Simulation summary

TASK gives KTlSe₃ (Cmc2₁, no. 36) a calculated max. energy gap near E_F of 0.987 eV and a calculated energy of the lowest unoccupied state relative to the highest occupied state of 0.987 eV.

r2SCAN+D3(BJ) predicts that Zr_Nb⁰ in ZrNbN₂ (P6₃mc, no. 186) (32-atom supercell, referenced to the pure elements) has an energy of formation of -1.50 eV.

HSE06 gives I_Br in vacancy-ordered double perovskite cesium tellurium bromide (Fm3̄m, no. 225) (substitution level 1/24) a substitution energy of 0.42 eV.

r2SCAN predicts that HZn2BO4 (P21) has a ΔE_f of -1.84 eV/atom. As measured, it has a formation enthalpy of -3030 kJ/mol for Zn4B2H2O8 (powder, solution calorimetry in hydrochloric acid).